Computed values

Crystal  Symmetry  System  Theory  Remark  Result  experiment
MnYGe  P4/nmm, no. 129  (100) surface plane, thickness t = 11.8 Å  HSE  doubtful  E_vac − EF 3.6 eV  -
CrLiRbO₄  P6₃, no. 173  -  r²SCAN  -  cell length a 5.363 angstrom; lattice constant c 9.196 angstrom  a = 5.471, c = 9.14 Å (diffraction)
RbC₃O₃  C2/m, no. 12  neutral helium at an interstitial site, cell size N_atoms = 28  r²SCAN  -  median photon energy of the optical transitions 1.739 eV  -
LaPd4Sn2  I4/mcm  (101) surface, 14.6 Å film  HISS  -  mean density of states in a window of roughly ±0.2 eV centred on EF 0.406 states/eV per atom  -
AlB2-type YB₂  P6/mmm, no. 191  -  SCAN  -  mean density of states in a window of roughly ±0.4 eV centred on EF 0.285 states/eV per atom  -
CdO  Fm-3m  Na substituting for Cd, 12.5% Na  v2-sregTM  -  mean density of states in a window of roughly ±0.4 eV centred on EF 0.557 states/eV per atom  -
Ca₃SrO₄  Pm-3m, no. 221  rubidium substitutional on strontium, 1/8 substitution  GGA-PBEsol  -  total spin moment per cell 1 μB; max. atomic spin moment ms 0.151 μB  -
Ag₃Au₂  Immm, no. 71  (010) surface plane, thickness t = 8.2 Å  r²SCAN+rVV10  doubtful: it includes the strain energy of another functional's geometry  γ_surf 1.3 J/m2  -
CsC₂N₅  C2/c, no. 15  (001) surface plane, thickness t = 9.0 Å  GGA-PBEsol  -  γ_surf 0.1 J/m2  -
PbCuF₆  P-1, no. 2  -  MS0  -  max. atomic spin moment ms 0.820 μB  -
IrYGe  Pnma, no. 62  (110) surface plane, thickness t = 5.4 Å  HSE  doubtful: it includes the strain energy of another functional's geometry  γ_surf 1.8 J/m2  -
Co₅MoWNb  Amm2, no. 38  neutral molybdenum-site vacancy, 32-atom cell, μi = μi(pure element)  GGA-PBEsol  -  formation energy E_f 1.2 eV  -
Mo2Ir5Pt  Amm2  Nb substituting for Mo (site 2 of 2), 1 in 8  GAM  doubtful: it includes the strain energy of another functional's geometry  substitution energy -1.2 eV  -
CaPdGa2Ge  I4mm  (100) surface, 4.1 Å film  vdW-DF3-opt1  -  γ_surf 1.1 J/m2  -
MnFeGe  Pmmn  (010) surface, 7.5 Å film  mBEEF  -  E_vac − EF 4.5 eV  -
LaC₈  P6/mmm, no. 191  -  PET-MAD-S 1.6 (machine-learned potential)  -  formation energy per atom 0.0 eV atom⁻¹  -